## Nb, under 2 GPa
BLYP results
calculated bandgap energy: 0.00 eV
experiment: Nb (Im-3m) at ambient pressure: band gap = 0 eV (a metal, no gap)

## MoSSe [P63mc]
GW (G0W0 from PBE) results
remark: doubtful
calculated bandgap energy: 1.12 eV
experiment: MoSSe (P3m1): optical gap = 1.68 eV (film, 1 layer, photoluminescence)